Task: estimate the HSE06 result for NaCl-type CuCl.
Answer: calculated E_g^dir 4.210 eV
Measurements on CuCl (F-43m) find a band gap of 3.4 eV (direct).

Task: estimate the PET-OMat-S (machine-learned potential) result for aluminum antimonide (AlSb) (space group P6₃/mmc) (pressure: 0.5 GPa).
Answer: volume 24 Å³/atom
Measurements on AlSb (F-43m) at ambient pressure find a volume of 28.86 Å³/atom (diffraction).

Task: estimate the PBEsol result for strontium scandium niobium oxide (Sr₂ScNbO₆) (space group Amm2) (+1.5% equibiaxial strain in (010)).
Answer: volume 14 Å³/atom

Task: estimate the WC result for In₃GaP₂As₂ (space group Cm) (+1.6% biaxial (010) strain at constant perpendicular cell length).
Answer: E_strain 5.874 meV atom⁻¹ and mean in-plane normal stress in the tension-positive convention 2.218 GPa